Crystal, Space group, Case, Theory, Remark, Result, experiment
wolframite-type MgMoO4, P2/c, -, HSE06 hybrid DFT, -, optical absorption threshold at 10 per micron 4.241 eV; spectral reflectance at 589 nm 15.70 %; real part of the complex refractive index at 589 nm 2.313; k (589 nm) 0.000; real part of the complex refractive index at 193 nm 1.822; k (193 nm) 1.578, "MgMoO4 (C2/m): refractive index 1.83 (powder, at 589 nm, middle principal value, grain immersion in white light)"
IrAsTe, No. 29, "ε_[010] = -0.75%, uniaxial", HSE06 hybrid DFT, -, optical absorption threshold at 10 per micron 2.454 eV; spectral reflectance at 589 nm 39.27 %; real part of the complex refractive index at 589 nm 4.355; k (589 nm) 0.077; real part of the complex refractive index at 193 nm 2.103; k (193 nm) 2.598, -
BaLaFeHfO6, I-4, -, HSE06 hybrid DFT, not the ground state, optical absorption threshold at 10 per micron 4.599 eV; spectral reflectance at 589 nm 12.74 %; real part of the complex refractive index at 589 nm 2.110; k (589 nm) 0.000; real part of the complex refractive index at 193 nm 2.254; k (193 nm) 0.537, -
CBrN, No. 107, P = 2 GPa, r2SCAN meta-GGA, -, optical absorption threshold at 10 per micron 6.174 eV; spectral reflectance at 589 nm 7.808 %; real part of the complex refractive index at 589 nm 1.776; k (589 nm) 0.000; real part of the complex refractive index at 193 nm 3.243; k (193 nm) 0.802, -
MgTiCl6, R-3, -, HSE06 hybrid DFT, -, optical absorption threshold at 10 per micron 3.410 eV; spectral reflectance at 589 nm 13.35 %; real part of the complex refractive index at 589 nm 2.151; k (589 nm) 0.000; real part of the complex refractive index at 193 nm 1.395; k (193 nm) 0.554, -
WO3, No. 182, -, r2SCAN50, -, optical absorption threshold at 10 per micron 5.866 eV; spectral reflectance at 589 nm 15.59 %; real part of the complex refractive index at 589 nm 2.305; k (589 nm) 0.000; real part of the complex refractive index at 193 nm 3.557; k (193 nm) 1.162, WO3 (P21/c): refractive index 2.3
Mg2HgZnS4, No. 8, biaxially strained by +3% in the (010) plane, DD-RSH-CAM, -, optical absorption threshold at 10 per micron 3.488 eV; spectral reflectance at 589 nm 15.26 %; real part of the complex refractive index at 589 nm 2.282; k (589 nm) 0.000; real part of the complex refractive index at 193 nm 2.595; k (193 nm) 0.584, -
Sn3PbO8, No. 6, biaxially strained by -1% in the (001) plane, SCAN+rVV10, -, optical absorption threshold at 10 per micron 2.668 eV; spectral reflectance at 589 nm 17.81 %; real part of the complex refractive index at 589 nm 2.432; k (589 nm) 0.240; real part of the complex refractive index at 193 nm 1.940; k (193 nm) 0.663, -
Mg4ZnHgAs4, No. 156, "ε_[0001] = -4.5%, uniaxial", HSE06 hybrid DFT, -, optical absorption threshold at 10 per micron 1.942 eV; spectral reflectance at 589 nm 38.03 %; real part of the complex refractive index at 589 nm 4.097; k (589 nm) 0.685; real part of the complex refractive index at 193 nm 1.356; k (193 nm) 2.629, -
NaCuBi2O2S2, No. 115, -, HSE06+D3(BJ), -, optical absorption threshold at 10 per micron 3.074 eV; spectral reflectance at 589 nm 26.72 %; real part of the complex refractive index at 589 nm 3.131; k (589 nm) 0.157; real part of the complex refractive index at 193 nm 2.224; k (193 nm) 2.139, -
ZrSeTe, No. 24, "ε_[010] = -0.5%, uniaxial", r2SCAN meta-GGA, -, optical absorption threshold at 10 per micron 1.938 eV; spectral reflectance at 589 nm 30.16 %; real part of the complex refractive index at 589 nm 3.355; k (589 nm) 0.500; real part of the complex refractive index at 193 nm 1.527; k (193 nm) 1.151, -
Ge2ZrSnO6, P4/mmm, -, evGW0@r2SCAN, -, optical absorption threshold at 10 per micron 3.149 eV; spectral reflectance at 589 nm 23.56 %; real part of the complex refractive index at 589 nm 2.887; k (589 nm) 0.000; real part of the complex refractive index at 193 nm 1.245; k (193 nm) 1.378, -
Pb4SnS3Se2, No. 139, -, r2SCAN meta-GGA, -, optical absorption threshold at 10 per micron 1.564 eV; spectral reflectance at 589 nm 46.75 %; real part of the complex refractive index at 589 nm 4.887; k (589 nm) 1.433; real part of the complex refractive index at 193 nm 0.863; k (193 nm) 1.646, -
Pb3Cl2Br4, No. 164, with the lattice vectors of Sn3Cl2Br4, r2SCAN+rVV10, -, optical absorption threshold at 10 per micron 4.014 eV; spectral reflectance at 589 nm 16.23 %; real part of the complex refractive index at 589 nm 2.349; k (589 nm) 0.000; real part of the complex refractive index at 193 nm 1.539; k (193 nm) 2.181, -
β-MoSi2, No. 180, -, Hartree-Fock, -, optical absorption threshold at 10 per micron 6.419 eV; spectral reflectance at 589 nm 28.90 %; real part of the complex refractive index at 589 nm 3.325; k (589 nm) 0.000; real part of the complex refractive index at 193 nm 4.883; k (193 nm) 0.150, MoSi2 (I4/mmm): refractive index 4.732 (along c)
NaCdF3, R3c, -, HSE06 hybrid DFT, -, optical absorption threshold at 10 per micron 6.951 eV; spectral reflectance at 589 nm 2.501 %; real part of the complex refractive index at 589 nm 1.376; k (589 nm) 0.000; real part of the complex refractive index at 193 nm 1.575; k (193 nm) 0.029, -
SrO2, Pnma, -0.8% biaxial strain in the (001) plane, r2SCAN meta-GGA, -, optical absorption threshold at 10 per micron 6.618 eV; spectral reflectance at 589 nm 6.912 %; real part of the complex refractive index at 589 nm 1.713; k (589 nm) 0.000; real part of the complex refractive index at 193 nm 1.929; k (193 nm) 0.132, -
Na2CdBr4, Cmmm, -1.5% uniaxial strain along [001], rSCAN, -, optical absorption threshold at 10 per micron 4.707 eV; spectral reflectance at 589 nm 9.079 %; real part of the complex refractive index at 589 nm 1.863; k (589 nm) 0.000; real part of the complex refractive index at 193 nm 2.336; k (193 nm) 0.449, -
zircon-type ScVO4, I41/amd, -, DFT (PBEsol), -, optical absorption threshold at 10 per micron 3.507 eV; spectral reflectance at 589 nm 19.47 %; real part of the complex refractive index at 589 nm 2.579; k (589 nm) 0.000; real part of the complex refractive index at 193 nm 2.670; k (193 nm) 1.756, -
CsKCa2Sb2, No. 99, -, MVS, -, optical absorption threshold at 10 per micron 2.802 eV; spectral reflectance at 589 nm 20.37 %; real part of the complex refractive index at 589 nm 2.645; k (589 nm) 0.000; real part of the complex refractive index at 193 nm 1.046; k (193 nm) 0.971, -
In2VAsO8, No. 82, -, DFT (PBEsol), -, optical absorption threshold at 10 per micron 2.954 eV; spectral reflectance at 589 nm 19.91 %; real part of the complex refractive index at 589 nm 2.612; k (589 nm) 0.000; real part of the complex refractive index at 193 nm 2.244; k (193 nm) 1.510, -
Cd2Pb2SeTe3, No. 38, -, r2SCAN meta-GGA, -, optical absorption threshold at 10 per micron 1.976 eV; spectral reflectance at 589 nm 34.16 %; real part of the complex refractive index at 589 nm 3.639; k (589 nm) 0.766; real part of the complex refractive index at 193 nm 1.143; k (193 nm) 1.660, -
K2MgIBr3, No. 71, P = 1.5 GPa, SCAN0, -, optical absorption threshold at 10 per micron 6.857 eV; spectral reflectance at 589 nm 6.727 %; real part of the complex refractive index at 589 nm 1.700; k (589 nm) 0.000; real part of the complex refractive index at 193 nm 2.083; k (193 nm) 0.112, -
MgCd2SnS4, No. 44, -, r2SCAN+rVV10, -, optical absorption threshold at 10 per micron 2.119 eV; spectral reflectance at 589 nm 26.75 %; real part of the complex refractive index at 589 nm 3.066; k (589 nm) 0.460; real part of the complex refractive index at 193 nm 1.728; k (193 nm) 1.463, -
MgZn5SiO8, No. 71, with the lattice vectors of Zn5CdSiO8, DFT (PBEsol), -, optical absorption threshold at 10 per micron 3.400 eV; spectral reflectance at 589 nm 14.48 %; real part of the complex refractive index at 589 nm 2.228; k (589 nm) 0.014; real part of the complex refractive index at 193 nm 2.088; k (193 nm) 0.699, -
GeAsS3, No. 12, -, evGW0@r2SCAN, -, optical absorption threshold at 10 per micron 2.933 eV; spectral reflectance at 589 nm 28.00 %; real part of the complex refractive index at 589 nm 3.248; real part of the complex refractive index at 193 nm 1.829; k (193 nm) 1.995, "GeAsS3 (amorphous): refractive index 2.393 (film, at 632.8 nm, before light exposure)"
Ga3Al2P4Sb, No. 160, biaxially strained by -0.75% in the (11-20) plane, r2SCAN meta-GGA, -, optical absorption threshold at 10 per micron 2.641 eV; spectral reflectance at 589 nm 31.67 %; real part of the complex refractive index at 589 nm 3.572; k (589 nm) 0.079; real part of the complex refractive index at 193 nm 1.505; k (193 nm) 2.793, -
Zr2SOH2Br2, No. 6, [100]–[010] shear strain: +1.2%, DD-r2SCANH, -, optical absorption threshold at 10 per micron 4.014 eV; spectral reflectance at 589 nm 18.02 %; real part of the complex refractive index at 589 nm 2.475; k (589 nm) 0.000; real part of the complex refractive index at 193 nm 2.686; k (193 nm) 1.557, -
Ta3SBr7, No. 8, "ε_[010] = +1.5%, uniaxial", HSE06+D3(BJ), -, optical absorption threshold at 10 per micron 1.736 eV; spectral reflectance at 589 nm 14.40 %; real part of the complex refractive index at 589 nm 2.205; k (589 nm) 0.179; real part of the complex refractive index at 193 nm 2.396; k (193 nm) 0.858, -
CdGeZn2O4, No. 10, -, DFT (PBEsol), -, optical absorption threshold at 10 per micron 2.264 eV; spectral reflectance at 589 nm 26.70 %; real part of the complex refractive index at 589 nm 3.080; k (589 nm) 0.401; real part of the complex refractive index at 193 nm 1.892; k (193 nm) 1.134, -
SnPbMg2Se2Te2, No. 156, biaxially strained by -3% in the (0001) plane, HSE06 hybrid DFT, -, optical absorption threshold at 10 per micron 2.714 eV; spectral reflectance at 589 nm 27.41 %; real part of the complex refractive index at 589 nm 3.197; k (589 nm) 0.000; real part of the complex refractive index at 193 nm 1.509; k (193 nm) 1.713, -
AgAlO2, No. 33, "ε_[010] = +1.5%, uniaxial", v2-sregTM, -, optical absorption threshold at 10 per micron 3.707 eV; spectral reflectance at 589 nm 12.70 %; real part of the complex refractive index at 589 nm 2.096; k (589 nm) 0.136; real part of the complex refractive index at 193 nm 2.129; k (193 nm) 0.768, -